Calculations on Lu-doped wurtzite GaN with Lu on 41.7% of cation sites (zero stress, one Ga$_{28}$Lu$_{20}$N$_{48}$ special quasirandom structure (SQS)) with HSE06 (remark: this method missed its lab check) yield a computed band gap (counting any defect levels) of 3.11 eV.
Calculations on tetragonal (P42/nmc) ZrO2 with Y on 6.25% of the cation sites and compensating vacancies on 1.56% of the O sites (clamped to the polar phase's (111) plane at +2% biaxial strain, in its own lowest orientation, one quasi-random Zr30Y2O63 cell) with HSE06 on r²SCAN+rVV10 geometries (remark: not checked against measurements; the tetragonal cell is distorted, and is tetragonal only on average) yield a computed band gap (counting any defect levels) of 5.60 eV.
Calculations on tetragonal (P42/nmc) HfO2 with Gd on 12.5% of the cation sites and compensating vacancies on 3.12% of the O sites (stress-free, one quasi-random Hf28Gd4O62 cell) with HSE06 (remark: not checked against measurements; the tetragonal cell is distorted, and is tetragonal only on average; 4f levels left out) yield a computed band gap (counting any defect levels) of 5.94 eV.
With r²SCAN+rVV10, we obtain for a 180° domain wall on the (100) plane of Pca2_1 ZrO$_{2}$ (ε$_{biax}$ = +1% in the plane ⊥ polar axis, tetragonal pattern kept, polar layers shifted by ½ cell) (remark: not checked against measurements) a computed band gap (of a single domain, on the supercell's k-mesh) of 4.40 eV, a computed band gap (with the walls, on the supercell's k-mesh) of 4.39 eV, a valence band edge relative to a single domain's of -0.02 eV and a conduction band edge relative to a single domain's of -0.02 eV.
With r²SCAN+rVV10, we obtain for the 180° domain boundary on (10$\bar{1}$0) in wurtzite BeO (zigzag inversion domain boundary of IDB* type, (0001) biaxial strain of -4%) (remark: not checked against measurements; small changes of the gap are unreliable) a computed band gap (of a single domain, on the supercell's k-mesh) of 9.02 eV, a computed band gap (with the walls, on the supercell's k-mesh) of 9.05 eV, a valence band edge relative to a single domain's of -0.03 eV and a conduction band edge relative to a single domain's of 0.00 eV.
With HSE06, we obtain for Pca2_1 Hf$_{0.5}$Zr$_{0.5}$O$_{2}$:Al with 6.25% Al on the cation sublattice and 1.56% compensating plus 1.56% uncompensated V_O on the O sublattice (zero stress, one Hf$_{15}$Zr$_{15}$Al$_{2}$O$_{62}$ special quasirandom structure (SQS)) (remark: not checked against measurements) a computed band gap (counting any defect levels) of 2.24 eV.
Calculations on monoclinic P21/c Hf$_{0.5}$Zr$_{0.5}$O$_{2}$ with 3.12% cation-site Mg doping and 1.56% of O sites vacant for charge compensation (epitaxial constraint: polar phase (001), biaxial strain -2%, orientation of lowest energy for this phase, 1 SQS, Zr$_{16}$Hf$_{15}$MgO$_{63}$) with HSE06 on r²SCAN+rVV10 geometries (remark: not checked against measurements) yield a computed band gap (counting any defect levels) of 5.44 eV.
With r2SCAN, we obtain for wurtzite AlN alloyed with Ca and Ti at 16.7% and 16.7% of the cation sites, respectively ((0001) film, equibiaxial strain +1%, one SQS realization, cell contents Al$_{32}$Ca$_{8}$Ti$_{8}$N$_{48}$) (remark: the same calculation in HSE06 missed its lab check) a computed band gap (counting any defect levels) of 1.62 eV.
Calculations on monoclinic (P21/c) ZrO2 with Gd on 12.5% of the cation sites and Ta on 12.5% of the cation sites (stress-free, one quasi-random Zr24Gd4Ta4O64 cell) with r2SCAN (remark: not checked against measurements; 4f levels left out) yield a computed band gap (counting any defect levels) of 3.86 eV.
With HSE06 on r²SCAN+rVV10 geometries, we obtain for polar orthorhombic (Pca21) Hf0.5Zr0.5O2 with Sc on 6.25% of the cation sites and compensating vacancies on 1.56% of the O sites ((111) film at +2% biaxial strain, one quasi-random Hf15Zr15Sc2O63 cell, lowest unconstrained path found for polarization reversal in 32 formula units) a computed band gap (at the transition state) of 5.36 eV.
Calculations on polar o-ZrO$_{2}$ co-doped on the cation sublattice with La (12.5%) and Nb (12.5%) (stress-free, one Zr$_{24}$La$_{4}$Nb$_{4}$O$_{64}$ SQS, homogeneous ferroelectric reversal along the tetragonal-mediated path) with HSE06 on r²SCAN+rVV10 geometries (remark: the polar phase is strongly distorted) yield a computed band gap (at the transition state) of 4.73 eV.
With HSE06 on r²SCAN+rVV10 geometries, we obtain for a 4-layer stack of MoSe2 in AbA BcB CaC AcA stacking (sites lettered from the bottom, anions in capitals) (remark: not checked against measurements) a computed band gap of 1.54 eV.
With HSE06 on r²SCAN+rVV10 geometries, we obtain for wurtzite AlN alloyed with Mg and Zr at 8.33% and 8.33% of the cation sites, respectively ((0001) film, equibiaxial strain 0%, one SQS realization, cell contents Al$_{40}$Mg$_{4}$Zr$_{4}$N$_{48}$) (remark: this method missed its lab check) a computed band gap (counting any defect levels) of 3.73 eV.
With HSE06 on r²SCAN+rVV10 geometries, we obtain for Gd-doped wurtzite GaN with Gd on 16.7% of cation sites (fully relaxed, one Ga$_{40}$Gd$_{8}$N$_{48}$ SQS, uniform switching through the layered hexagonal (P6_3/mmc) structure) (remark: 4f levels left out) a computed band gap (at the transition state) of 2.27 eV.
Calculations on monoclinic P21/c Hf$_{0.5}$Zr$_{0.5}$O$_{2}$ with 3.12% cation-site Ca doping and 1.56% of O sites vacant for charge compensation (epitaxial constraint: polar phase (001), biaxial strain +2%, orientation of lowest energy for this phase, 1 SQS, Zr$_{16}$Hf$_{15}$CaO$_{63}$) with HSE06 on r²SCAN+rVV10 geometries (remark: not checked against measurements) yield a computed band gap (counting any defect levels) of 5.33 eV.
Calculations on t-HfO$_{2}$:Er (P42/nmc) with 6.25% Er on the cation sublattice and 1.56% charge-compensating V_O on the O sublattice (epitaxial constraint: polar phase (001), biaxial strain -2%, orientation of lowest energy for this phase, 1 SQS, Hf$_{30}$Er$_{2}$O$_{63}$) with HSE06 on r²SCAN+rVV10 geometries (remark: not checked against measurements; 4f levels left out) yield a computed band gap (counting any defect levels) of 5.99 eV.
Calculations on titanium-doped Hf$_{0.5}$Zr$_{0.5}$O$_{2}$, monoclinic P21/c polymorph, 3.12% cation-site doping (zero stress, one Zr$_{16}$Hf$_{15}$TiO$_{64}$ special quasirandom structure (SQS)) with HSE06 (remark: not checked against measurements) yield a computed band gap (counting any defect levels) of 4.72 eV.
Calculations on (Zn, Hf) co-doped layered hexagonal AlN with 12.5% Zn and 12.5% Hf on the cation sites, layers held flat (zero stress, one Al$_{36}$Zn$_{6}$Hf$_{6}$N$_{48}$ special quasirandom structure (SQS)) with r2SCAN (remark: the same calculation in HSE06 missed its lab check) yield a computed band gap (counting any defect levels) of 1.65 eV.
With PBEsol, we obtain for monoclinic (P21/c) ZrO2 with Ge on 3.12% of the cation sites and Ti on 3.12% of the cation sites (stress-free, one quasi-random Zr30GeTiO64 cell) (remark: not checked against measurements) a computed band gap (counting any defect levels) of 3.06 eV.
With HSE06 on r²SCAN+rVV10 geometries, we obtain for NaCl-type AlN with Gd substituting 8.33% of the cations (zero stress, one Al$_{44}$Gd$_{4}$N$_{48}$ special quasirandom structure (SQS)) (remark: this method missed its lab check; 4f levels left out) a computed band gap (counting any defect levels) of 3.83 eV.
With r²SCAN+rVV10, we obtain for the 180° domain boundary on (31$\bar{4}$0) in wurtzite AlN (at +5% biaxial strain transverse to the polar axis, IDB* domain wall, kink-to-kink distance 3½ cells, step carried by the kinks already present) (remark: not checked against measurements; small changes of the gap are unreliable) a computed band gap (of a single domain, on the supercell's k-mesh) of 3.86 eV, a computed band gap (with the walls, on the supercell's k-mesh) of 3.78 eV, a valence band edge relative to a single domain's of 0.06 eV and a conduction band edge relative to a single domain's of -0.03 eV.
With r²SCAN+rVV10, we obtain for In-doped wurtzite AlN with In on 8.33% of cation sites ((0001) film, equibiaxial strain +2%, one SQS realization, cell contents Al$_{44}$In$_{4}$N$_{48}$) (remark: the same calculation in HSE06 missed its lab check) a computed band gap (counting any defect levels) of 3.68 eV.
With rev-vdW-DF2 with spin-orbit coupling, we obtain for an antiparallel bilayer of WS2 in AbA BaB stacking (anion positions in capital letters, lowest atomic plane first) (remark: not checked against measurements) a computed band gap of 1.33 eV.
Calculations on orthorhombic calcium stannate with HSE06 on r²SCAN+rVV10 geometries yield a computed band gap of 4.28 eV. Measurements on it find a band gap of 4.4 eV (powder, diffuse reflectance).
Calculations on Nb/N co-doped o-Hf$_{0.5}$Zr$_{0.5}$O$_{2}$ (nonpolar Pbcn, Nb on 6.25% of cation sites, N on 3.12% of anion sites) (zero stress, one Hf$_{15}$Zr$_{15}$Nb$_{2}$O$_{62}$N$_{2}$ special quasirandom structure (SQS)) with r²SCAN+rVV10 (remark: not checked against measurements) yield a computed band gap (counting any defect levels) of 3.82 eV.
Calculations on La/Ta co-doped tetragonal Hf$_{0.5}$Zr$_{0.5}$O$_{2}$ (P42/nmc) with 6.25% La and 6.25% Ta on the cation sites (epitaxial constraint: polar phase (001), biaxial strain 0%, orientation of lowest energy for this phase, 1 SQS, Hf$_{14}$Zr$_{14}$La$_{2}$Ta$_{2}$O$_{64}$) with HSE06 on r²SCAN+rVV10 geometries (remark: not checked against measurements; the tetragonal cell is distorted, and is tetragonal only on average) yield a computed band gap (counting any defect levels) of 5.42 eV.
Calculations on polar orthorhombic (Pca21) Hf$_{0.5}$Zr$_{0.5}$O$_{2}$ with Zn on 3.12% of the cation sites and compensating vacancies on 1.56% of the O sites ((001) film, equibiaxial strain +2%, one SQS realization, cell contents Zr$_{16}$Hf$_{15}$ZnO$_{63}$) with r2SCAN (remark: not checked against measurements) yield a computed band gap (counting any defect levels) of 3.96 eV.
Calculations on Cd-doped wurtzite ZnO with Cd on 4.17% of cation sites (fully relaxed, one Zn$_{46}$Cd$_{2}$O$_{48}$ SQS, uniform switching through the layered hexagonal (P6_3/mmc) structure) with HSE06 on r²SCAN+rVV10 geometries yield a computed band gap (at the transition state) of 2.63 eV.
Calculations on t-ZrO$_{2}$:Ca (P42/nmc) with 3.12% Ca on the cation sublattice and 1.56% charge-compensating V_O on the O sublattice (epitaxial constraint: polar phase (111), biaxial strain +1%, orientation of lowest energy for this phase, 1 SQS, Zr$_{31}$CaO$_{63}$) with r²SCAN+rVV10 (remark: not checked against measurements) yield a computed band gap (counting any defect levels) of 4.33 eV.
With r2SCAN, we obtain for polar orthorhombic (Pca21) HfO$_{2}$ with Ba on 3.12% of the cation sites and compensating vacancies on 1.56% of the O sites ((111) film, equibiaxial strain -2%, one SQS realization, cell contents Hf$_{31}$BaO$_{63}$) (remark: not checked against measurements) a computed band gap (counting any defect levels) of 4.48 eV.
With HSE06 on r²SCAN+rVV10 geometries, we obtain for a (110) superlattice composed of the perovskites SrTiO$_{3}$ and BaTiO$_{3}$ (layers 1 and 1 cation planes thick, respectively, unstressed cell, space group Pm) (remark: not checked against measurements) a computed band gap of 3.56 eV.
Calculations on the perovskite phase of BaSnO$_{3}$ ((110) film at +2% biaxial strain, space group Cmmm) with HSE06 on r²SCAN+rVV10 geometries (remark: not checked against measurements) yield a computed band gap of 2.21 eV.